NaCl-type barium selenide (0 0 1), 16.4-Å-thick slab by HSE06+D3(BJ) → ionisation energy 4.8 eV [observed: BaSe (cubic, Fm-3m): ionisation energy 4.7 eV (298 K, photoelectric threshold)]
1T-hafnium diselenide, nanosheet, thickness of 2 layers by PBE0@PBE → ionisation energy 6.2 eV
ordered Mg2Si0.5Ge0.5 (1 0 1) (P4/mmm, #123), 3.6-Å-thick slab by r²SCAN → ionisation energy 3.6 eV
ordered In0.5Ga0.5Se (P6_3mc, #186), nanosheet, thickness of 2 layers by rSCAN (remark: doubtful) → ionisation energy 5.7 eV
Li2NbBiO6 (R-3), (11-20) surface, 10.4 Å film by GGA-PBEsol → ionisation energy 7.2 eV
AgIO4 (1 0 0) (I-42m, #121), 7.8-Å-thick slab by HSE → ionisation energy 7.4 eV
Ag2BaS4Sn (0 0 1) (I222, #23), 4.2-Å-thick slab by PBEsol+D3(BJ) → ionisation energy 5.7 eV
BiBr2Cl2Li (Cmmm, #65), nanosheet, 1L by r²SCAN+rVV10 → ionisation energy 6.9 eV
AlGaInPSb2 (1 1 0) (C222_1, #20), 5.7-Å-thick slab by GGA-PBEsol → ionisation energy 4.4 eV
rock-salt SrS (Fm-3m), (001) surface, 14.9 Å film by HSE06@PBE → ionisation energy 5.3 eV
ordered GaP0.8As0.2 (0 1 0) (Cm, #8), 3.9-Å-thick slab by WC → ionisation energy 5.6 eV
phenacite-type germanium nitride (0001), 6.2-Å-thick slab by r²SCAN → ionisation energy 6.4 eV
demicheleite-(I) (bismuth sulfoiodide), (0 1 0) facet, 6.2-Å-thick slab by GGA-PBEsol → ionisation energy 5.5 eV [observed: BiSI (Pnma): ionisation energy 6.1 eV (approximate, BiOI contamination on sample surface)]
ordered Ga0.5Al0.5Sb (11-20) (R3m, #160), 8.7-Å-thick slab by HSEsol → ionisation energy 5.1 eV
MgO6Zn5 (1 0 0) (C2, #5), 4.8-Å-thick slab by PBE+D3(BJ) → ionisation energy 6.0 eV
α-gallium nitride (10-10), 5.6-Å-thick slab by HSE06@PBE → ionisation energy 6.6 eV [observed: GaN (P63mc): ionisation energy 7.5 eV (p-type; sum of electron affinity and band gap)]
3R-silver indium oxide (11-20), 9.9-Å-thick slab by HSE06@PBE → ionisation energy 6.1 eV
Ca2PbO4 (calcium plumbate) (Pbam, #55), (0 1 0) facet, 14.6-Å-thick slab by MS2 → ionisation energy 5.0 eV
3R-tungsten disulfide, nanosheet, 1L by HSE06@PBE → ionisation energy 5.9 eV [observed: WS2 (R3m): ionisation energy 5.74 eV (film, 1 layer)]
Sb2Se3 (Pnma), sheet, 1 layer by HSE06@PBE → ionisation energy 5.5 eV [observed: Sb2Se3 (orthorhombic, Pbnm setting, Pnma): ionisation energy 5.13 eV ((100) face, XPS valence band edge and secondary electron cut-off)]
CdCl2-type NiCl2 (R-3m), sheet, 1 layer by PBE+D2 → ionisation energy 6.5 eV
TiSiO4 (titanium orthosilicate) (Imm2, #44), (1 1 0) facet, 4.9-Å-thick slab by LAK → ionisation energy 6.4 eV
orthorhombic lanthanum tantalate (0 1 0), 7.3-Å-thick slab by GGA-PBE → ionisation energy 6.2 eV
Cu2O (Pn-3m), (111) surface, 7.4 Å film by HSE → ionisation energy 5.8 eV [observed: ionisation energy 5.78 eV ((111) face, 90 K, 6 eV laser photoemission)]
CuPt-ordered Ga0.5Al0.5As (11-20) (R3m, #160), 8.1-Å-thick slab by r²SCAN → ionisation energy 5.5 eV
PbZnPF (P4/nmm), (100) surface, 7.9 Å film by HSE06@PBE → ionisation energy 5.1 eV
ordered ZnSe0.5Te0.5 (11-20) (P3m1, #156), 4.1-Å-thick slab by PW91 → ionisation energy 5.7 eV
carobbiite (potassium fluoride), (0 0 1) facet, 13.6-Å-thick slab by GGA-PBEsol → ionisation energy 5.8 eV [observed: KF (Fm-3m): ionisation energy 10.44 eV (photoelectric threshold)]
monoclinic AlGaO3 (1 0 0), 6.0-Å-thick slab by DFT-LDA → ionisation energy 7.5 eV
rhombohedral Bi (R-3m), (11-20) surface, 6.9 Å film by GGA-PBE → ionisation energy 4.4 eV
Al4AsP2Sb (11-20) (R3m, #160), 10.1-Å-thick slab by revPBE → ionisation energy 4.7 eV
MgMnZn2Cl8, sheet by GGA-PBE → ionisation energy 6.4 eV